First-principles data

Within PET-OMat-S (machine-learned potential), AgCuAl (P3m1) is found to have a ΔE_f of -0.02 eV/atom. BNbC2 (P3m1) was studied in r²SCAN, where its ρ_calc equals 5.135 g/cm^3, its mean nearest-neighbour distance equals 1.849 Å, its unit-cell edge length a equals 3.046 Å, its c-axis length equals 10.28 Å and its average distance from the Nb site to its 4 nearest neighbors equals 2.038 Å. β-trisilicon tetranitride (P6_3/m) (under uniaxial strain of -3% in the [1-100] direction, other dimensions fixed) was studied in r²SCAN, where its wavenumber of the lowest-lying optical phonon at the Brillouin zone centre (negative if imaginary) equals 169.8 cm^-1. Within AM05, Ti2ZrTaN4 (C2/m) is found to have a theoretical bandgap energy of 0.00 eV. Within revPBE, Ni5CoMn2 (Pmmm) is found to have a net spin moment of 1.21 μB/atom. Within LDA, Nb3CrC2N2 (P-6m2) (remark: not the ground state; doubtful: it includes the strain energy of another functional's geometry) is found to have a ΔE_f of -0.72 eV/atom. Within PBEsol, SrGa2 (strontium digallide) (P6/mmm) (keeping the CaGa2 lattice) is found to have a mean nearest-neighbour distance of 2.725 Å and an average distance from the Sr site to its 12 nearest neighbors of 3.194 Å. Within PBEsol, ordered Ga0.5Al0.5P (P3m1) is found to have a m_e* of 0.28 m_0. Within r²SCAN, cubic tricobalt tetraoxide is found to have a maximum spin magnetic moment on a single atom of 2.817 Bohr magnetons. In the lab, Co3O4 (Fd-3m) shows an ordered moment of 3.26 μB (for Co²⁺ on the tetrahedral site, at 4.2 K, by neutron diffraction). NbWMo2S8 (P-6m2) was studied in LDA (remark: doubtful), where its density of electronic states g(E) within roughly 0.4 eV on either side of the Fermi level equals 0.187 states/eV per atom. SnZnCdO4 (Pmma) was studied in MACE-MPA-0+D3(BJ) (machine-learned potential) (remark: without LO-TO splitting), where its ω_max(Γ) equals 652 cm^-1. Within PBE, GaMg6LiO8 (P4/mmm) (uniaxial strain ε = +1% along [110]) is found to have a unit-cell edge length a of 4.254 Å, a c-axis length of 8.461 Å, a ρ_calc of 3.802 g/cm^3, a mean nearest-neighbour distance of 2.040 Å, a distance from oxygen to the closest atom in its first coordination shell of 1.921 Å and a longest O–neighbour distance in the first coordination sphere of 2.309 Å. Within PBE, w-aluminium nitride (uniaxial strain ε = -0.8% along [0001]) is found to have a unit-cell edge length a of 3.141 Å, a c-axis length of 4.988 Å, a ρ_calc of 3.194 g/cm^3, a mean nearest-neighbour distance of 1.905 Å, a distance from nitrogen to the closest atom in its first coordination shell of 1.905 Å and a longest N–neighbour distance in the first coordination sphere of 1.912 Å. Measurements on unstrained AlN (hexagonal, P63mc) find a density of 3.26 g/cm³ (theoretical). Measurements on unstrained AlN (wurtzite, P63mc) find a = 3.111, c = 4.979 Å. Within PBE+D3(BJ), Sn2PbBaO6 (Amm2) is found to have a direction-averaged hole mass m_h (harmonic mean) of 1.430 m_0. InGa2Al3N6 (P3m1) was studied in PBE, where its m_e* equals 0.22 m_0. ordered Hf0.8Zr0.2Se2 (P-3m1) (biaxially strained by -1.2% in the (0001) plane) was studied in MACE-MPA-0+D3(BJ) (machine-learned potential), where its ΔE vs. the undeformed cell equals 2.772 meV per atom and its direction-averaged in-plane stress σ_ip (positive for tension) equals -1.577 GPa. Al2RhCu (P4/mmm) (under 12 GPa) was studied in PET-OMat-S (machine-learned potential), where its volume equals 12.5 Å^3/atom. Within mBJ, BiNbO4 (bismuth orthoniobate) (Cmmm) is found to have a direction-averaged hole mass m_h (harmonic mean) of 0.411 m_0. trigonal tellurium (P3_121) (biaxially strained by -1.5% in the (10-10) plane) was studied in HSE06+D3(BJ) (remark: doubtful: the step to a band edge, which was taken from another method's bands, may not hold here), where its theoretical bandgap energy equals 0.73 eV. As measured, unstrained Te (P3121) has a band gap of 0.34 eV (300 K). Within MACE-MPA-0 (machine-learned potential), TaMoS2Se2 (P3m1) (remark: doubtful: it includes the strain energy of another functional's geometry) is found to have a ΔE_f of -0.82 eV/atom. Within MACE-MPA-0+D3(BJ) (machine-learned potential), Hg3S2Te (C2) (C2 ordered phase, 27% dissimilar pairs) is found to have a volume of 26.2 Å^3/atom. Within PET-OMat-S (machine-learned potential), ordered Hf0.5Zr0.5Se2 (Pc) is found to have a volume of 23.4 Å^3/atom. stannite HgCu2GeS4 (biaxially strained by +2% in the (001) plane) was studied in r²SCAN, where its unit-cell edge length a equals 5.619 Å, its c-axis length equals 10.21 Å, its ρ_calc equals 5.444 g/cm^3, its mean nearest-neighbour distance equals 2.314 Å, its distance from germanium to the closest atom in its first coordination shell equals 2.258 Å and its longest Ge–neighbour distance in the first coordination sphere equals 2.258 Å. In the lab, unstrained HgCu2GeS4 (stannite, I-42m) shows a density of 5.53 g/cm³ (300 K, X-ray). In the lab, unstrained HgCu2GeS4 (I-42m) shows a = 5.49 Å. Within r²SCAN, TaC (tantalum monocarbide) (P6_3/mmc) (remark: doubtful: it includes the strain energy of another functional's geometry) is found to have an energy relative to the rock-salt phase of 160.3 meV per atom. Within PBE, In2GaAlO6 (Cm) (+3% biaxial strain in the (001) plane) is found to have a theoretical bandgap energy of 1.25 eV. Within PBE, BiTaO4 (bismuth orthotantalate) (Cmmm) (relaxed from P2/m) (remark: doubtful: it includes the strain energy of another functional's geometry) is found to have a ΔE_f of -2.10 eV/atom. rock-salt barium monoselenide (under 1.5 GPa) was studied in PBE, where its direction-averaged hole mass m_h (harmonic mean) equals 0.468 m_0. Cu2MgO4 (Fd-3m) was studied in LDA (remark: doubtful), where its volume equals 10.2 Å^3/atom. Within HSE03, BaS (barium sulphide) (P6_3/mmc) (input structure: wurtzite (B4)) is found to have a theoretical minimum direct band gap of 3.340 eV. As measured, BaS (NaCl structure, Fm-3m) has a smallest direct gap of 3.94 eV (2 K, at X). HfSnSiO6 (P2) (uniaxial strain ε = -1.5% along [010]) was studied in LDA, where its volume equals 19.6 Å^3/atom. Within PBE, Pb2SSe (R-3m) is found to have a wavenumber of the lowest-lying optical phonon at the Brillouin zone centre (negative if imaginary) of 34.65 cm^-1. B11 TiAg (P4/nmm) (+1.5% biaxial strain in the (001) plane, other dimensions held) was studied in EAM (force field), where its ΔE vs. the undeformed cell equals 4.687 meV per atom and its direction-averaged in-plane stress σ_ip (positive for tension) equals 2.663 GPa.